## monoclinic K₂YInO₄ in P2/m, #10
SevenNet-0 (machine-learned potential) results
volume per atom: 15.9 Å^3/atom

## cubic Ta₃S in Pm3̄n, #223
SevenNet-l3i5 (machine-learned potential) results
highest Gamma-point phonon wavenumber of the calculated cell: 197.7 cm-1

## Ag3PO4 in P-3m1
rVV10 results
E_form: -1.15 eV atom⁻¹
measured: Ag3PO4 (P-43n): formation enthalpy -988.31 kJ/mol, or -1.2804 eV/atom

## Y2LuFeO in P4/mmm, at 15 GPa
DFT (r2SCAN) results
computed band gap E_g: 0.00 eV

## trigonal Cd₂OS in P3m1, #156, under 0.5 GPa pressure
optPBE-vdW results
remark: without LO-TO splitting
highest phonon wavenumber at q = 0 (without LO–TO splitting): 396 cm-1

## tetragonal SrYAg₂ in P4/mmm, #123
PBEsol+SOC results
average v_F: 4.371 10⁵ m/s

## orthorhombic In₃Ga₃NPSb₄ in Pmm2, #25
DFT-LDA results
density of electronic states g(E) within roughly 0.4 eV on either side of the Fermi level: 0.142 states/eV per atom

## Sn4Se3Te in R-3m, +0.75% biaxial strain in the (0001) plane
DFT (PBEsol) results
elastic strain energy: 0.723 meV per atom
average of the two in-plane principal stresses (tension taken as positive): 0.562 GPa

## hexagonal YFI₂ in P6₃/mmc, #194, +3% (112̄0) biaxial strain
r2SCAN+D3(BJ) results
volume per atom: 29.5 Å^3/atom

## RbK2Bi in Fm-3m
hybrid DFT (HSE06) results
ρ_calc: 3.727 g/cm^3
⟨d_NN⟩: 3.778 Å
unit cell dimension a: 8.725 Å
average distance from the K site to its 8 nearest neighbors: 3.778 Å

## orthorhombic AgNi₂Au₂Sn in Imm2, #44
PET-OMat-S (machine-learned potential) results
E_form: 0.05 eV atom⁻¹

## CdSn4S5 in R-3m
hybrid DFT (HSE06) results
volume per atom: 23.7 Å^3/atom

## W2Se3Te in P3m1, +1.5% biaxial strain in the (0001) plane
DFT-LDA results
elastic strain energy: 6.146 meV per atom
average of the two in-plane principal stresses (tension taken as positive): 3.168 GPa

## trigonal TaTiSn₂C₄ in P3m1, #156
r2SCAN+rVV10 results
E_form: 0.30 eV atom⁻¹

## orthorhombic CaPdZn in Imma, #74
hybrid DFT (HSE06) results
computed band gap E_g: 0.00 eV

## tetragonal ordered ScAl₀.₅Ga₀.₅ in P4/mmm, #123, in the unit cell of Sc₂ZnGa
DFT (r2SCAN) results
⟨d_NN⟩: 2.885 Å
average distance from the Al site to its 8 nearest neighbors: 2.885 Å

## Rb2Li2ThO4 in C2/m, +0.75% biaxial strain in the (010) plane
r2SCAN+D3(BJ)-ATM results
volume per atom: 16.1 Å^3/atom

## tetragonal CuY₃N₂S₂ in P4̄m2, #115
LAK results
electron effective mass m*: 2.52 m_0

## TiTaSi2 in P2/m
SG4 results
E_form: -0.33 eV atom⁻¹

## cubic Ag₃VTe₄ in P4̄3m, #215, -1% (110) biaxial strain
hybrid DFT (HSE06) results
computed E_g^dir: 1.457 eV
elastic strain energy: 0.639 meV per atom
average of the two in-plane principal stresses (tension taken as positive): -0.295 GPa

## rhombohedral CoNi₃ in R3̄m, #166, +2.4% (0001) biaxial strain
HISS results
remark: doubtful: it relaxed to a cell whose proportions differ from the given one's by over 8%
volume per atom: 12.8 Å^3/atom

## tetragonal YZnNiSn₂ in I4̄m2, #119, in the unit cell of YZnNiGe₂
hybrid DFT (HSE06) results
remark: without LO-TO splitting
highest phonon wavenumber at q = 0 (without LO–TO splitting): 297 cm-1

## BaIrSnO6 in P312, on the lattice of BaIrGeO6
mBEEF results
magnetic moment: 0.33 μ_B/atom

## L21 MnPd₂In
DFT (PBEsol) results
magnetic moment: 1.05 μ_B/atom

## hexagonal Ni₃In, ε_[11̄00] = -1.6%, uniaxial
DFT (r2SCAN) results
density of electronic states g(E) within roughly 0.2 eV on either side of the Fermi level: 0.852 states/eV per atom
electron spin polarization in an energy window around E_F: -60.88 %
max. atomic spin moment m_s: 0.339 Bohr magnetons
elastic strain energy: 1.743 meV per atom
uniaxial tensile stress (negative in compression): -2.769 GPa

## Ba2OTe in P4/nmm
DFT (PBEsol) results
second-order elastic constant C33: 75.61 GPa
second-order elastic constant C44: 10.38 GPa
Poisson's ratio from the Hill-averaged bulk and shear moduli: 0.314
longitudinal acoustic velocity (polycrystalline average): 3.316 km/s
transverse elastic wave velocity in the polycrystal: 1.728 km/s
Debye temperature derived from elastic moduli: 183.4 K
measured: Debye temperature 158 K (calorimetric, T^3 term of heat capacity)

## TaV2Mo3 in Cmmm
vdW-DF2 results
density of electronic states g(E) within roughly 0.2 eV on either side of the Fermi level: 0.653 states/eV per atom

## δ-Sb₂Te
HSE06+D3(BJ) results
computed band gap E_g: 0.00 eV

## RhPtAl2 in Pmmm
DFT (r2SCAN) results
ρ_calc: 10.58 g/cm^3
⟨d_NN⟩: 2.615 Å
unit cell dimension a: 2.921 Å
b: 3.290 Å
c: 5.748 Å
d_min(Rh–any atom): 2.602 Å

## trigonal AlGa₃Sb₂As₂ in P3m1, #156, under 4 GPa pressure
r2SCANh results
computed E_g^dir: 0.533 eV

## rhombohedral K₂TaNbO₆ in R3m, #160
DFT (r2SCAN) results
bulk modulus B: 146 GPa

## monoclinic In₂Ga₂PSbAs₂ in Pm, #6
hybrid DFT (HSE06) results
computed band gap E_g: 0.54 eV